Calculated properties

[DFT (PBEsol)] zinc-blende CdSe (F-43m), +0.8% biaxial strain in the (001) plane: isotropic aggregate VP = 3.577 km/s, transverse wave speed cT in a polycrystalline solid = 1.660 km/s, Debye temperature from elastic wave velocities = 182.6 K [measured: unstrained CdSe (P63mc): longitudinal speed of sound = 3.68 km/s (polycrystal, 295 K, ultrasonic pulse-echo), Debye temperature = 181 K; unstrained CdSe (hexagonal, class 6mm, P63mc): transverse speed of sound = 1540 m/s (piezoelectrically stiffened shear mode v4D)]
[WC] β1-ZnNi: mean density of states in a window of roughly ±0.2 eV centred on EF = 0.294 states/eV per atom, mean magnitude of the group velocity on the Fermi surface = 7.786 10⁵ m/s
[DFT (PBEsol)] Ba (I4/mmm): ρ_calc = 3.919 g cm⁻³, ⟨dNN⟩ = 4.228 Å, a-axis lattice constant = 4.877 Å, lattice parameter c = 4.892 Å, minimum nearest-neighbour distance for Ba = 4.228 Å [measured: Ba (bcc, Im-3m): density = 3.6 g/cm³]
[r2SCAN meta-GGA] Li3Ga2 (R-3m): formation energy per atom = -0.4 eV/atom
[LAK] Al3AsSb2 (P3m1) (remark: without LO-TO splitting): highest-frequency Γ mode without LO–TO splitting = 364 cm^-1
[DFT (PBEsol)] Cu3Al2InO6 (C2/m): G_Hill = 64.77 GPa, aggregate Young's modulus Y (VRH) = 171.7 GPa, maximum zone-centre vibrational frequency of the computational cell = 725.5 cm^-1, ΔE_mix vs. R-3m CuAlO2 and R-3m CuInO2 = 38.23 meV/atom, ν (Hill average) = 0.325, isotropic aggregate VP = 6.629 km/s
[DFT (PBE)] rock-salt ScAs: average volume per atom = 21 Å^3/atom [measured: volume = 20.39 Å³/atom (diffraction)]
[DFT (PBEsol)] TaSiC2 (P-4m2): bulk elastic modulus = 205 GPa
[DFT (PBEsol)] D022 Al3Ti (I4/mmm), under an applied pressure of 9 GPa: mean density of states in a window of roughly ±0.2 eV centred on EF = 0.406 states/eV per atom, mean magnitude of the group velocity on the Fermi surface = 4.782 10⁵ m/s, free-carrier plasma energy averaged over all directions = 4.390 eV, in-plane Drude plasma frequency = 4.507 eV, Drude ħω_p (c-axis component) = 4.145 eV, orientationally averaged ρλ figure of merit = 13.81 10⁻¹⁶ Ω m²
[DFT (PBE)] Zn3BeS4 (P-43m): bulk elastic modulus = 75 GPa
[r2SCAN meta-GGA] AlBaSi (P-6m2): phonon-limited basal-plane resistivity at 300 K = 57.49 μΩ·cm, 300 K lattice-scattering resistivity along c = 221.3 μΩ·cm, electron-phonon coupling parameter = 0.761, 300 K electron mean free path = 3.084 nm
[DFT (PBEsol)] ordered Al0.25Ga0.75P (P-43m): bulk elastic modulus = 85 GPa